Task: estimate the PET-OMat-S (machine-learned potential) result for Y2SnSe (R-3m).
Answer: volume 27.3 Å³ per atom

Q: What does vdW-DF2 give for Al2RuCu (Fm-3m)?
A: The volume is 14.4 Å³ per atom.

Q: What does r2SCAN meta-GGA give for TiNbF6 (Fm-3m) (remark: doubtful)?
A: The magnetization M is 0.38 Bohr magnetons per atom.

Q: What does DFT (PBEsol) give for In3Ga2Tl2P7 (R3m)?
A: The lowest optical phonon frequency at Γ (imaginary shown as negative) is 25.74 cm-1.

Q: What does TM give for AgAlS2 (P-4m2)?
A: The volume is 20.8 Å³ per atom.
Experimentally, AgAlS2 (P3m1) has a volume of 18.14 Å³/atom (diffraction).

Q: What does PET-MAD-S 1.6 (machine-learned potential) give for Al5As4Sb (I-4) (-0.8% uniaxial strain parallel to [001])?
A: The volume is 24.1 Å³ per atom.

Task: estimate the AM05 result for HfTi2Fe3Al6 (Imm2).
Answer: volume 13.6 Å³ per atom

Q: What does MACE-MPA-0 (machine-learned potential) give for Hf2Mo (P4/mmm)?
A: The formation enthalpy is 0.00 eV/atom.

Task: estimate the SevenNet-0 (machine-learned potential) result for cubic Laves phase NbCo2 (+1% uniaxial strain parallel to [111]).
Answer: energy relative to the unstrained structure 0.635 meV/atom and uniaxial stress (tension positive) 1.581 GPa

Task: estimate the PET-OMat-S (machine-learned potential) result for ScCdGa (P-6m2).
Answer: formation enthalpy -0.37 eV/atom

Task: estimate the WC result for Mg2CuAgSb2 (P-4m2).
Answer: volume 21.6 Å³ per atom

Q: What does r2SCAN meta-GGA give for Ag2HfSe3 (Imm2)?
A: The lowest optical phonon frequency at Γ (imaginary shown as negative) is 27.79 cm-1.

Q: What does DFT-LDA give for HgGa4P4S (R3m)?
A: The calculated bandgap energy is 1.02 eV.

Task: estimate the r2SCAN meta-GGA result for ZnAg (P4/nmm).
Answer: electronic DOS in a window of about ±0.2 eV centered on the Fermi energy 0.244 states/eV per atom, free-carrier plasma energy averaged over all directions 9.071 eV, Drude plasma frequency for light polarized in the basal plane 9.103 eV, bare c-axis plasma frequency ωp,c 9.006 eV, orientationally averaged ρλ figure of merit 8.703 10⁻¹⁶ Ω m² and basal-plane ρλ 8.575 10⁻¹⁶ Ω m²

Task: estimate the rev-vdW-DF2+SOC result for TaNi2Si2 (I4/mmm) (at the lattice parameters of HfNi2Si2).
Answer: electronic DOS in a window of about ±0.2 eV centered on the Fermi energy 0.452 states/eV per atom

Task: estimate the r2SCAN meta-GGA result for Sc2PO (R-3m).
Answer: formation enthalpy -2.29 eV/atom

Q: What does HSE06 hybrid DFT give for Y3Rh2Ag (P4/mmm) (under biaxial strain of +1.5% in the (001) plane) (remark: without LO-TO splitting)?
A: The ω_max(Γ) is 190 cm-1.

Q: What does HSE06 hybrid DFT give for Co2PtPdSi2 (P4mm) (+1.5% uniaxial strain along [110])?
A: The electronic DOS in a window of about ±0.2 eV centered on the Fermi energy is 0.351 states/eV per atom, the energy relative to the unstrained structure is 2.296 meV/atom and the uniaxial stress (tension positive) is 3.958 GPa.

Q: What does HSE06 hybrid DFT give for K2Na2MgZn3P4 (Fmm2) (+3% axial strain along [100] at fixed cross-section)?
A: The mean distance to the closest neighbouring atom is 2.726 Å, the shortest P–neighbor distance in the first coordination shell is 2.460 Å and the largest P–ligand distance in the first coordination shell is 2.608 Å.

Task: estimate the HSE06 hybrid DFT result for Si2GeSn (P3m1) (under biaxial strain of -2% in the (10-10) plane).
Answer: electronic DOS in a window of about ±0.2 eV centered on the Fermi energy 0.059 states/eV per atom

Task: estimate the mBEEF result for Rb2ZrClI3Br2 (Cm).
Answer: formation enthalpy -1.77 eV/atom

Task: estimate the HSE06 hybrid DFT result for Pt2B (P63/mmc) (remark: doubtful: it includes the strain energy of another functional's geometry).
Answer: formation enthalpy -0.27 eV/atom

Q: What does HSE06 hybrid DFT give for Sc2PN (P4/mmm) (P = 3 GPa)?
A: The lowest optical phonon frequency at Γ (imaginary shown as negative) is -191.9 cm-1.

Task: estimate the PET-OMat-S (machine-learned potential) result for Ni4SiAs3 (P-6m2).
Answer: incompressibility 142 GPa

Task: estimate the HSE12s result for BaRhSiO6 (P312).
Answer: lowest optical phonon frequency at Γ (imaginary shown as negative) 92.46 cm-1

Q: What does EAM (force field) give for AuAgCu2 (P4/mmm)?
A: The elastic tensor component C44 is 61.76 GPa, the ν_VRH is 0.396, the polycrystalline longitudinal sound velocity is 3.644 km/s, the transverse elastic wave velocity in the polycrystal is 1.512 km/s and the ΘD (elastic) is 208.4 K.

Task: estimate the r2SCAN meta-GGA result for KGdTe2 (R-3m) (-0.8% uniaxial strain parallel to [0001]) (remark: without LO-TO splitting).
Answer: ω_max(Γ) 147 cm-1

Q: What does r2SCAN meta-GGA give for SrScSb (P4/nmm)?
A: The formation enthalpy is -0.93 eV/atom.

Task: estimate the r2SCAN meta-GGA result for CdTi (P-6m2) (remark: doubtful: two programs disagree under PBEsol).
Answer: product of resistivity and electron mean free path along the c direction 394.9 10⁻¹⁶ Ω m²

Q: What does r2SCAN meta-GGA give for SnSiS2Se2 (C2)?
A: The hole eff. mass (directional harmonic avg.) is 0.792 m0, the G_VRH is 12.83 GPa, the E_Hill is 31.68 GPa, the ν_VRH is 0.235 and the polycrystalline longitudinal sound velocity is 3.159 km/s.

Task: estimate the DFT (PBEsol) result for Ti3Ru4Al (Pmmm).
Answer: electronic DOS in a window of about ±0.2 eV centered on the Fermi energy 0.368 states/eV per atom

Task: estimate the r2SCAN meta-GGA result for CuAlHf2O6 (R3) (at 8 GPa).
Answer: lowest optical phonon frequency at Γ (imaginary shown as negative) 93.35 cm-1